Calculated properties

compound  symmetry  system  functional  remark  highest-frequency Γ mode without LO–TO splitting [cm-1]  measured
monoclinic MgSnO$_{3}$ (magnesium metastannate)  P2$_{1}$/m, No. 11  +3% biaxial strain in the (001) plane  MACE-MPA-0+D3(BJ) (machine-learned potential)  without LO-TO splitting  685  -
orthorhombic Sc$_{3}$AsS$_{2}$  Immm, No. 71  -  PBEsol  without LO-TO splitting  315  -
hexagonal Zr$_{6}$NiIn$_{2}$  P-62m, No. 189  -  HSE06  without LO-TO splitting  213  -
trigonal K$_{3}$Ta$_{2}$NbO$_{9}$  P-3m1, No. 164  -  r²SCAN+D3(BJ)-ATM  without LO-TO splitting  911  -
orthorhombic Li$_{2}$O (lithia)  Pnma, No. 62  +1.2% biaxial strain in the (001) plane  r²SCAN+D3(BJ)-ATM  without LO-TO splitting  691  unstrained Li2O (antifluorite, Fm-3m): highest zone-centre phonon 520 cm⁻¹ (powder, Raman spectroscopy)
monoclinic CoInSi  P2$_{1}$/m, No. 11  +3% biaxial strain in the (010) plane  HISS  without LO-TO splitting  425  -
wurtzite AlP  P63mc  -0.8% biaxial strain in the (0001) plane  r2SCAN  without LO-TO splitting  447  -
monoclinic BaZrAsPO$_{8}$  Cm, No. 8  -2.4% biaxial strain in the (001) plane  r2SCAN  without LO-TO splitting  1151  -
tetragonal Hg$_{2}$SnSiAs$_{4}$  I-4, No. 82  +2% biaxial strain in the (001) plane, other dimensions held  SG4  without LO-TO splitting  344  -
hexagonal La$_{2}$Ag$_{6}$AlGa$_{3}$  P-6m2, No. 187  on the lattice of Sr2Ag6AlGa3  PET-OMat-S (machine-learned potential)  without LO-TO splitting  263  -
tetragonal YGa$_{2}$AlN$_{4}$  I-4, No. 82  -  PET-MAD-S 1.6+D3(BJ) (machine-learned potential)  without LO-TO splitting  682  -
Ag2SnGeCl6  R3  -  r2SCAN  without LO-TO splitting  292  -
orthorhombic BaCdAu$_{2}$Zn  F222, No. 22  -  SevenNet-l3i5 (machine-learned potential)  without LO-TO splitting  111  -
C49 zirconium disilicide  -  at 3 GPa  PBEsol  without LO-TO splitting  458  -
monoclinic Hg$_{5}$S$_{4}$Se  Cm, No. 8  -  SevenNet-0 (machine-learned potential)  without LO-TO splitting  262  -
ScCo3B  Pm-3m  -  MACE-MPA-0 (machine-learned potential)  without LO-TO splitting  630  -